Calculated properties

crystal	symmetry	system	method	mean atomic volume [Å³ per atom]	measured
Mg2NBr	R-3m	-	r2SCAN	15.2	-
SrNi4Si	Cmmm, orthorhombic	-	r2SCAN	14.2	-
FeGa2S5	P2/c, monoclinic	-	r2SCAN+rVV10	18.8	-
BaIr2Si2	I4/mmm	no spin	r2SCAN	20.1	-
Mg6As	P4/mmm, tetragonal	-	r2SCAN	23.6	-
Sc6Co8Ir8Si7	Fm-3m, cubic	-	r2SCAN	13.8	-
Sr2RuO5	Cmce	-	r2SCAN	13.2	-
WAl2As4	P21, monoclinic	-	r2SCAN+rVV10	20.4	-
NaCa3Ni2Co2N4	Cmm2, orthorhombic	-	PBEsol	14.3	-
CuTi2SbO6	Cmmm, orthorhombic	-	r2SCAN+rVV10	11.2	-
MnFe2CoPt4	P4/mmm, tetragonal	-	r2SCAN	14.0	-
BiHg3Se4I	P63mc	-	r2SCAN	31.3	-
Sr2YAlO5	Ima2, orthorhombic	-	r2SCAN	13.5	-
Y2ZnAs2Se	R-3m	-	r2SCAN+rVV10	24.3	-
Ti2ReCo	Fm-3m, cubic	-	r2SCAN	14.1	-
BaPbSn	P63mc, hexagonal	-	r2SCAN+rVV10	37.6	-
CaGaSb2	Pmc21, orthorhombic	-	r2SCAN	29.4	-
CaGe2Bi2	P21/m, monoclinic	-	r2SCAN	30.1	-
LaW2As5	P-1	-	r2SCAN+rVV10	20.3	-
W3Se5S5	P1	-	r2SCAN+rVV10	22.8	-
Hf3In2Ga	Pbcm	-	r2SCAN	20.6	-
fcc magnesium metal	-	-	r2SCAN	22.7	Mg (P63/mmc): volume 23.24 Å³/atom (diffraction)
CoZnB	Cmcm, orthorhombic	-	r2SCAN	9.8	-
V2GaSn	P-1, triclinic	-	r2SCAN	16.8	-
AgNbO4	P2/c, monoclinic	-	r2SCAN	12.2	-
NaReSiO6	P2/c	-	r2SCAN	13.6	-
Fe2Sn13	P-1, triclinic	-	r2SCAN	26.7	-
Tc(NH3)2O(OH)2	C2, monoclinic	-	r2SCAN+rVV10	7.8	-
FeHf2ZrN5	Cm, monoclinic	-	r2SCAN	11.9	-
Lu3O4	Pnma, orthorhombic	-	r2SCAN	12.5	-
TaNbIr6	P4/mmm	-	r2SCAN	14.8	-
Sn3VO5	C2/m, monoclinic	-	r2SCAN+U+rVV10	15.0	-